crystal & space group & case & expt. & method & remark & result \\
\hline
rhombohedral InGa3P3Sb & R3m, no. 160 & - & - & PET-OMAD-S (machine-learned potential) & - & cell volume per atom 23.4 Å^3/atom \\
cubic MgIn2ZnF6 & Fm-3m, no. 225 & - & - & PET-MAD-S 1.6 (machine-learned potential) & - & G_VRH 32.80 GPa; Hill Young's modulus E_H 86.52 GPa; second-order elastic constant C11 119.7 GPa; second-order elastic constant C12 59.55 GPa; second-order elastic constant C44 34.76 GPa; ω_max(Γ) of the simulation cell 449.9 cm^-1 \\
monoclinic Sc6As2PS3 & C2/m, no. 12 & - & - & AM05 & doubtful: it includes the strain energy of another functional's geometry & E_form -1.68 eV/atom \\
NaAgGa2Te4 & I-4 & -2.25% biaxial strain in the (001) plane & - & WC & - & cell volume per atom 31.4 Å^3/atom \\
NaAsTi2O6 & C2/m & - & - & DFT-PBEsol & without LO-TO splitting & maximum zone-center phonon frequency (no LO-TO splitting) 805 cm^-1 \\
rhombohedral SrBi2HfO6 & R3, no. 146 & - & - & TASK & - & computed smallest direct gap 4.629 eV \\
monoclinic MgCdHgS3 & Cm, no. 8 & - & - & DFT-PBEsol & - & incompressibility 59 GPa \\
trigonal Sn2PtSSe5 & P3m1, no. 156 & - & - & rVV10 & - & second-order elastic constant C44 10.90 GPa; ν_H 0.292 \\
TiMnTe4 & P-3m1 & +0.75% shear strain between [11-20] and [0001] & - & DFT (LDA) & - & net magnetization 0.46 μB/atom \\
AgPbF6 & P-1 & on the lattice of AgSnF6 & - & DFT-PBEsol & - & mean density of states in a window of roughly ±0.2 eV centred on E_F 0.554 states/eV per atom \\
tetragonal CsK4CuO2Se & P4/mmm, no. 123 & +1.5% uniaxial strain along [001], other dimensions held & - & r²SCAN+D3(BJ)-ATM & without LO-TO splitting & maximum zone-center phonon frequency (no LO-TO splitting) 629 cm^-1 \\
cubic TaCr2 & Fd-3m, no. 227 & - & TaCr2 (P63/mmc): volume 14.11 Å³/atom (diffraction) & DFT (LDA) & - & cell volume per atom 13.1 Å^3/atom \\
LaZnGa & Imm2 & - & - & DFT-PBEsol & - & incompressibility 62 GPa \\
rhombohedral Mn2CuMoO6 & R3, no. 146 & - & - & r²SCAN-L & doubtful: it includes the strain energy of another functional's geometry & E_form -1.69 eV/atom \\
trigonal InCdGaF6 & P312, no. 149 & +2.4% biaxial strain in the (0001) plane & - & DFT-r2SCAN & - & cell volume per atom 17.1 Å^3/atom \\
tetragonal Sn3CGe2 & I-4m2, no. 119 & - & - & DFT (LDA) & - & E_form 0.51 eV/atom \\